Calculated properties

monoclinic InGaN₂ (indium gallium nitride) [Cm, No. 8], (010) face, 6.8 Å thick by SevenNet-l3i5 (machine-learned potential) -> surface energy 1.23 J/m2
Cd3ZnTeS3 [R3m] by PET-MAD-S 1.6+D3(BJ) (machine-learned potential) -> bulk modulus 58 GPa
PtS2 [P-3m1], sheet, 3 layers by HSE03 -> computed band gap 0.96 eV [expt.: PtS2 (P-3m1): optical gap = 1.6 eV (nanostructure, 1 layer)]
cubic intermetallic FeRu [Fd3̄m, No. 227] by PBEsol (remark: not the ground state) -> density of states within about 0.2 eV of the Fermi level 1.251 states/eV per atom, spin polarisation near the Fermi level -10.47 %, largest spin moment on one atom 1.676 μB
trigonal GaAlB₂N₄ [P3m1, No. 156] by optB88-vdW (remark: doubtful) -> electron effective mass 0.50 m_e
MoGeSi [I4mm] by PBEsol -> formation energy -0.40 eV/atom
orthorhombic barium monosilicide(001) [Cmcm, No. 63], 4.1 Å thick by PBEsol -> density of states within about 0.2 eV of the Fermi level 1.135 states/eV per atom
orthorhombic MgZnF₄ (magnesium zinc fluoride) [Cmmm, No. 65], V_F⁰ (next to 2 Mg and 1 Zn), 24-atom simulation cell, -2% equibiaxial strain parallel to (001), a {001} plane of the underlying tetragonal lattice by PBE -> largest spin moment on one atom 0.124 μB
Ga2TeSe [R3m], sheet, 4 layers by r2SCAN+D3(BJ) -> mean distance to the nearest neighbour 2.496 Å, height between the outermost atoms 29.42 Å, mean spacing of the layers 8.196 Å
orthorhombic WIrO₄ (tungsten iridium oxide) [Cmmm, No. 65], (010) face, 9.9 Å thick by LDA -> density of states within about 0.2 eV of the Fermi level 0.430 states/eV per atom
3C-SiC [F-43m] by HSE06@PBE -> computed smallest direct gap 5.737 eV [expt.: smallest direct gap = 6.0 eV (cubic, 300 K)]
MoSSe, Cl substituting for Se in a sheet, 12.5% Cl by HSE06 -> computed gap between filled and empty levels 0.908 eV, net spin moment of the cell 1 μB, largest spin moment on one atom 0.785 μB